r2SCAN+rVV10 run on Sc2Se3 in P21/m finished: VB1–VB2 splitting = 0.01 eV
r2SCAN+rVV10 run on trigonal HgCsI in #164 finished: shortest Hg–Hg distance = 3.29 Å, NN Cs–I separation = 3.74 Å
r2SCAN+U run on monoclinic FeAg3F7 in #8 finished: average partial charge on silver by Bader partitioning = 0.97 e, average partial charge on iron by Bader partitioning = 2.13 e, average partial charge on fluorine by Bader partitioning = -0.72 e
DFT-r2SCAN run on Ca2La3Sn4 in P21/c finished: number of electrons in occupied 5p states per Sn atom = 3.2, occupied Sn 5p band centre relative to EF = -1.79 eV
r2SCAN shifted to the HSE06 gap run on TlDy2CuS4 in Cmcm (remark: 4f levels left out) finished: computed onset–gap separation (E_onset − E_gap) = 0.57 eV, direct absorption edge (α = 10 μm⁻¹) = 3.64 eV, direct-transition absorption coefficient α(589 nm) = 0.00 per μm, photovoltaic efficiency limit of a 0.5 μm film from direct optical transitions = 8.4 %
r2SCAN+rVV10 run on CoNbTe2 in P21/c finished: cell volume per atom = 22.8 Å3/atom [measured: volume = 22.37 Å³/atom (298 K, diffraction)]
DFT-r2SCAN run on monoclinic ScTm2Na3S6 in #12 finished: mean Bader basin volume V_Bader of Na = 9.2 Å^3, mean Bader basin volume V_Bader of Tm = 14.2 Å^3, mean Bader basin volume V_Bader of Sc = 10.3 Å^3, mean Bader basin volume V_Bader of S = 31.6 Å^3
DFT-r2SCAN run on tetragonal ZnNbTi6 in #123 finished: average partial charge on titanium by Bader partitioning = 0.50 e, average partial charge on niobium by Bader partitioning = -1.58 e, average partial charge on zinc by Bader partitioning = -1.40 e
r2SCAN+rVV10 run on monoclinic V5FrTe8 in #12 finished: cell volume per atom = 27.3 Å3/atom
DFT-r2SCAN run on triclinic Cu3Y5 in #2 finished: number of electrons in occupied 4d states per Y atom = 2.1, occupied Y 4d band centre relative to EF = -1.40 eV, number of electrons in occupied 3d states per Cu atom = 9.7, occupied Cu 3d band centre relative to EF = -3.37 eV
DFT-r2SCAN run on trigonal Al3La6S14 in #143 finished: single-crystal elastic constant C15 = 1.3 GPa
r2SCAN+U run on MnGa2SbO8 in Cmmm finished: Mn spin moment magnitude (with SOC) = 2.56 μB, total spin magnetization with SOC = 2.00 μB per formula unit
DFT-r2SCAN run on orthorhombic AuY3C in #62 finished: computed fundamental gap including spin–orbit effects = 0.00 eV
DFT-r2SCAN run on hexagonal Ti2CAs in #194 (remark: metallic, and in good metals electrons carry most of the heat) finished: electronic heat conductivity λe at 300 K by the Wiedemann–Franz–Lorenz law = 17 W m-1 K-1, Pugh's ratio B/G = 2.29, longitudinal acoustic velocity = 7.09 km/s, speed of sound (transverse waves) = 3.73 km/s, mean sound speed = 4.17 km/s, θ_Debye = 524 K, lower limit of lattice thermal conductivity = 1.4 W m-1 K-1
DFT-r2SCAN run on monoclinic TiHf5N5 in #12 (remark: metallic, and in good metals electrons carry most of the heat) finished: Pugh's ratio B/G = 1.78, longitudinal acoustic velocity = 5.89 km/s, speed of sound (transverse waves) = 3.34 km/s, mean sound speed = 3.71 km/s, θ_Debye = 480 K, lower limit of lattice thermal conductivity = 1.3 W m-1 K-1
DFT-r2SCAN run on orthorhombic Pd4Sr2Si3 in #64 finished: plasma frequency = 3.38 eV, rms Fermi velocity ⟨v_F²⟩^(1/2) = 4.09 ×10⁵ m/s, ρ0 × λ = 19.8 ×10⁻¹⁶ Ω m², plasma frequency along the direction where it is lowest = 3.26 eV, max. plasma freq. = 3.54 eV, resistivity–mean free path product along the best axis = 18.3 ×10⁻¹⁶ Ω m²